First-principles data

At the AM05 level, SrLiAuGeS$_{2}$Se$_{2}$ [P1, no. 1] shows a mean atomic volume of 23.8 Å³/atom.
At the HSE06 level, β-AgAlO$_{2}$ shows a mean atomic volume of 12.8 Å³/atom. In experiments on it, the volume is 12.73 Å³/atom (diffraction).
At the PET-OMAD-S (machine-learned potential) level, Ga$_{3}$Sb$_{2}$As [P$\bar{1}$, no. 2] shows a mean atomic volume of 26.8 Å³/atom.
According to PBEsol, SrCa$_{3}$O$_{4}$ [Pm$\bar{3}$m, no. 221] ((001)-plane biaxial strain: +3%) has a mean atomic volume of 15.2 Å³/atom.
At the HSE06 level, NbNi$_{4}$Ga [C2/m, no. 12] (remark: doubtful: it relaxed to a cell whose proportions differ from the given one's by over 8%) shows a mean atomic volume of 12.2 Å³/atom.
According to rev-vdW-DF2, Li2Na2HfTe4 [C222] has a mean atomic volume of 52.2 Å³/atom.
At the HSE06 level, LaZrGe [Fmmm] shows a mean atomic volume of 25.5 Å³/atom.
According to PBEsol, NaBaLaBr6 [P3] has a mean atomic volume of 29.5 Å³/atom.
At the HSE06+D3(BJ) level, CB$_{4}$Cl$_{6}$O [R3m, no. 160] (P = 3 GPa) shows a mean atomic volume of 18.1 Å³/atom. Experimentally, CB4Cl6O (R3m) at ambient pressure has a volume of 22.69 Å³/atom (292 K, diffraction).
According to PET-OMat-S (machine-learned potential), InGa$_{3}$As$_{2}$Sb$_{2}$ [R3m, no. 160] ((11$\bar{2}$0)-plane biaxial strain: -3%) has a mean atomic volume of 27.4 Å³/atom.
At the r2SCAN+rVV10 level, InLi2RbBr5Cl [P1, triclinic] (P = 4 GPa) shows a mean atomic volume of 26.1 Å³/atom.
According to LDA, Al$_{2}$PAs [R3m, no. 160] ((0001)-plane biaxial strain: +2.25%) has a mean atomic volume of 22.1 Å³/atom.
According to MACE-MPA-0 (machine-learned potential), rhombohedral perovskite LaCuO$_{3}$ (+1.2% uniaxial strain parallel to [11$\bar{2}$0]) has a mean atomic volume of 11.9 Å³/atom. As measured, unstrained LaCuO3 (R-3c) has a volume of 11.54 Å³/atom (diffraction).
According to r²SCAN, Sr2Ca2Ru4SiGe3 [I4mm] (+0.8% biaxial strain in the (001) plane) has a mean atomic volume of 21.9 Å³/atom.
At the HSE06 level, Hf$_{4}$RhCd [P4/mmm, no. 123] shows a mean atomic volume of 20.4 Å³/atom.
According to r²SCAN, In$_{3}$GaAs$_{3}$Sb [Pm, no. 6] has a mean atomic volume of 28.7 Å³/atom.
At the HSE06+D3(BJ) level, Zn$_{2}$SeCl$_{2}$ [C2/m, no. 12] shows a mean atomic volume of 19.9 Å³/atom.
At the r2SCAN+D3(BJ) level, HfZrPtS6 [P3m1] (+2.25% biaxial strain in the (0001) plane) shows a mean atomic volume of 21.8 Å³/atom.
At the HSE06 level, Y$_{4}$Si$_{3}$Ge [Cm, no. 8] shows a mean atomic volume of 21.8 Å³/atom.
At the PET-OMAD-S (machine-learned potential) level, GaTaO$_{4}$ [C2/m, no. 12] shows a mean atomic volume of 12.5 Å³/atom.
At the HSE06 level, YAlO$_{3}$ [Imma, no. 74] shows a mean atomic volume of 10.1 Å³/atom. As measured, YAlO3 (P63/mmc) has a volume of 12.34 Å³/atom (diffraction).
At the HSE06 level, MgZn3Zr4Rh4 [I4mm] (-1.6% uniaxial strain along [001]) shows a mean atomic volume of 16.6 Å³/atom.
According to MS0, BaCaMg6La4 [I4/mmm] has a mean atomic volume of 32.7 Å³/atom.
According to HISS, hexagonal VSi$_{2}$ has a mean atomic volume of 12.1 Å³/atom. Experiment gives it a volume of 12.82 Å³/atom (diffraction).